DFT results

We ran HSE06 on Ga<sub>2</sub>AlBP<sub>4</sub> in P3m1 (biaxially strained by +3% in the (10-10) plane, cell otherwise fixed) and found that its average distance from each atom to its closest neighbor is 2.244 Å, its shortest B–neighbor distance in the first coordination shell is 2.025 Å and its maximum distance from B to its first-shell neighbors is 2.284 Å.
When RbZnSb in P63/mmc is calculated with HSE06, the theoretical density is 4.411 g/cm³, the average distance from each atom to its closest neighbor is 3.051 Å, the cell length a is 4.572 Å, the cell parameter along the c axis is 11.34 Å and the average distance from the Rb site to its 12 nearest neighbors is 3.873 Å. In the lab, it shows a = 4.547 Å (single crystal, 100 K, single-crystal X-ray diffraction).
When Mg<sub>4</sub>SnSiO<sub>8</sub> in F-43m is calculated with PBEsol (remark: without LO-TO splitting), the ω<sub>max</sub>(Γ) is 777 cm⁻¹.
We ran r2SCAN-L on the Ca-Y-Sn compound CaYSn<sub>2</sub> in P4/mmm and found that its formation energy from the elements is -0.62 eV/atom.
When the Zr-Al compound Zr<sub>2</sub>Al in P-62m is calculated with PBEsol, the lowest Γ-point phonon frequency excluding acoustic modes (imaginary reported as negative) is 125.2 cm⁻¹.
When Cu2InGaS4 in I-4 is calculated with r2SCAN, the polycrystalline shear wave velocity is 2.646 km/s and the θ<sub>D</sub> from the mean sound velocity is 325.7 K.
We ran optB86b-vdW on the Hf-Pd compound Hf<sub>4</sub>Pd in I4/mmm (remark: doubtful: it includes the strain energy of another functional's geometry) and found that its formation energy from the elements is -0.28 eV/atom.
We ran r2SCAN+SOC on ScTiAg in P4/nmm and found that its average volume per atom is 19.2 Å³/atom.
We ran HSE06 on the scandium bismuth sulfide ScBiS<sub>3</sub> in R3c (+1.6% strain applied along the [1-100] axis) and found that its average volume per atom is 24.1 Å³/atom.
We ran PET-OMAD-S+D3(BJ) (machine-learned potential) on Ca2CdIBr5 in Cm (+1.2% uniaxial strain along [010]) and found that its ΔE vs. the undeformed cell is 0.475 meV/atom and its σ<sub>uniaxial</sub> (tensile > 0) is 0.423 GPa.
We ran r2SCAN+rVV10 on Cd<sub>4</sub>HgS<sub>2</sub>Se<sub>3</sub> in R3m and found that its formation energy from the elements is -0.66 eV/atom.
We ran rVV10 on Hf4ZrS9Te in P3m1 and found that its electronic DOS in a window of about ±0.4 eV centered on the Fermi energy is 0.203 states/eV per atom.
When Ta2W2MoN5 in P3m1 (+2.4% uniaxial strain along [0001]) is calculated with PET-OMat-S (machine-learned potential), the ΔE vs. the undeformed cell is 7.877 meV/atom and the σ<sub>uniaxial</sub> (tensile > 0) is 9.589 GPa.
When the Al-W compound AlW<sub>4</sub> in I4/m is calculated with r2SCAN+SOC, the average volume per atom is 15.6 Å³/atom.
When MoCo3 in I4/mmm (on the lattice of MoPt3) is calculated with LDA, the magnetic moment is 0.65 μ_B/atom.
We ran PET-OMAD-S (machine-learned potential) on the Ti-Ta-W compound TiTa<sub>2</sub>W<sub>3</sub> in Cmm2 and found that its formation energy from the elements is 0.00 eV/atom.